First-principles data

## MgZn5O6 in P3m1, neutral Zn interstitial, 36-atom cell, μi = μi(pure element)
MACE-MPA-0 (machine-learned potential) results
defect formation energy: 3.26 eV

## Pd3Au2Ag in Amm2
PET-OMat-S (machine-learned potential) results
bulk modulus: 142 GPa

## Pb2SnSe3(11-20) surface in P-3m1, 4.3 Å thick
PBEsol results
calculated smallest direct gap: 1.363 eV
lab value: Pb2SnSe3 (alloy, Fm-3m): band gap = 0.1 eV (film, doped, 2 K, infrared Landau-level magneto-spectroscopy)

## TiSTe in P3m1
PBE+D3(BJ) results
lattice constant a: 3.509 Å
lattice constant c: 6.082 Å

## GaAlO3 in R3m, free-standing 2D crystal, N = 3 layers
HSE06+D3(BJ) results
calculated band gap: 0.00 eV
lab value: GaAlO3 (alloy, R-3c): band gap = 6.45 eV (film, XPS energy-loss onset)

## RuCuAl4 in I422
MACE-MPA-0 (machine-learned potential) results
remark: without LO-TO splitting
top optical phonon: 357 cm⁻¹

## CrMnTe2 in P4/mmm, (110) surface, 5.7 Å film
PBE results
work function: 4.19 eV

## HfZr4N5 in I4/m
PET-OMat-S (machine-learned potential) results
shear modulus (Hill average): 130.4 GPa
Young's modulus (Hill average): 331.2 GPa
elastic constant C11: 458.9 GPa
elastic constant C12: 145.2 GPa
elastic constant C13: 115.3 GPa
elastic constant C33: 492.4 GPa

## D019 YAl3, Zn-on-Al substitution, 1 in every 18 substituted
MACE-MPA-0 (machine-learned potential) results
substitution energy: 0.22 eV

## monoclinic ZnWO4(001) surface, 5.0 Å thick
PBE results
electron affinity: 3.98 eV

## PdNiGeSi, (010)-oriented slab, film thickness ~12 Å, plane indexed on the ordered lattice, Pt replacing the outermost Ge atoms
WC results
work function: 5.04 eV

## RuNiAl3(100) surface in I4mm, 7.6 Å thick
PBE results
work function: 4.21 eV

## zinc-blende GaAs, neutral vacancy on the As sublattice, 32-atom simulation cell
r2SCAN+D3(BJ) results
remark: doubtful
net spin moment of the cell: 0.316 μB
largest spin moment on one atom: 0.021 μB

## HgLiTe in Pnma
PBEsol results
volume: 23.4 Å³ per atom

## ZnO in P4_2/mnm, neutral Li interstitial defect, 32-atom simulation cell
PBE results
calculated widest gap near the Fermi level: 0.971 eV
calculated gap between filled and empty levels: 0.000 eV
lab value: undoped ZnO (P63mc): band gap = 3.2 eV (bulk)

## beta-tin Si in I41/amd, (110) surface, 6.7 Å film
PET-OMat-S (machine-learned potential) results
surface energy: 1.08 J/m²
lab value: Si (Fd-3m): surface energy = 1.81 J/m² (single crystal, (110) face, double cantilever beam)

## rutile-type CrO2
PBE results
net moment: 0.67 μB per atom
lab value: saturation moment per atom = 0.6667 μB (rutile, powder, 10 K, magnetometry)

## TiSi in Cmmm
PBEsol results
volume: 14.1 Å³ per atom

## MgCd2Zn3O6 in P3m1, neutral vacancy on the O sublattice (site 2 of 6), 36-atom cell, μi = μi(pure element)
PBE results
defect formation energy: 3.25 eV

## 1T-SnS2, free-standing 2D crystal, 1L nanosheet
PBEsol+D3(BJ) results
electron affinity: 5.26 eV
lab value: SnS2 (P-3m1): electron affinity = 4.16 eV (single crystal, 300 K, slight surface contamination, possible band bending, XPS and IPES)

## Co2Ni in P-3m1
LDA results
density of states within about 0.2 eV of the Fermi level: 0.946 states/eV per atom
mean Fermi velocity: 3.361 10⁵ m/s
spin polarisation near the Fermi level: -66.82 %
largest spin moment on one atom: 1.648 μB

## Zn2AsBr(11-20) surface in R3m, 6.1 Å thick
PBE+D3 results
electron affinity: 3.80 eV

## RhSi(010) surface in P2_1/c, 4.6 Å thick
PBE results
density of states within about 0.2 eV of the Fermi level: 0.444 states/eV per atom

## Pb6SeTe5(10-10) surface in P-3m1, 3.9 Å thick
PBEsol results
electron affinity: 4.06 eV